First-principles data

We ran MACE-MPA-0 (machine-learned potential) on the neutral Te_P defect in a sheet of AsPTe₃ (supercell size: 30 atoms, reference: pure elements) and found that its defect formation energy is 0.05 eV.

When a neutral Ru vacancy in CsCl-type SiRu [Pm-3m] (32-atom cell) is calculated with GGA-PBEsol, the density of states within about 0.4 eV of the Fermi level is 0.213 states/eV per atom.

When a (112̄0) slab of MgZn₂O₃ [P3m1] (slab thickness = 9.8 Å) is calculated with GGA-PBE, the mean distance to the nearest neighbour is 1.944 Å, the distance between the film's outermost nuclei is 8.181 Å and the shortest distance between two atoms is 1.863 Å.

We ran GGA-PBEsol on the (010) surface of TiO2 [Pnma] (5.7 Å film) and found that its theoretical smallest direct gap is 3.369 eV. When bulk TiO2 (anatase, I41/amd) is measured, the smallest direct gap is 3.98 eV (experiment quoted from earlier work).

When Te₅Se [P1] is calculated with GGA-PBE, the energy of formation is 0.00 eV/atom.

We ran DFT-LDA on a (112̄0) slab of Sc₃AlN₄ [R3̄m] (slab thickness = 7.8 Å) and found that its electron affinity is 3.54 eV.

We ran GGA-PBE on yttrium(III) oxide (Y₂O₃) [R3̄c] and found that its lattice constant a is 5.804 Å, its lattice constant c is 15.19 Å, its density is 5.078 g/cm³, its mean distance to the nearest neighbour is 2.244 Å and its shortest distance between two atoms is 2.244 Å. When Y2O3 (bixbyite, Ia-3) is measured, the density is 5.06 g/cm³ (single crystal).

We ran HSE on a 2D form of 1T-hafnium(IV) sulfide (4-layer stack) and found that its theoretical band gap is 1.88 eV. Measurements on bulk HfS2 (P-3m1) find a band gap of 1.9 eV.

We ran GGA-PBEsol on the Ru_Fe defect in FeCu₄Al₅ [P4/mmm] (1 in every 4 substituted) and found that its lattice constant a is 2.947 Å, its lattice constant c is 14.59 Å, its mean distance from the doped site to its 8 nearest neighbours is 2.504 Å and its change in volume per atom is 0.867 %.

When a (1 1 0) slab of PtCu [P4mm] (slab thickness = 7.7 Å) is calculated with GGA-PBE (remark: doubtful: it includes the strain energy of another functional's geometry), the surface energy is 1.71 J/m2.

We ran PBEsol+D3(BJ) on a sheet of InGaSe2 [R3m] (3 layers) (remark: doubtful) and found that its electron affinity is 4.46 eV.

When a (1 1 0) slab of chalcopyrite cadmium germanium diarsenide (slab thickness = 4.2 Å) is calculated with HSE06+D3(BJ), the electron affinity is 4.16 eV.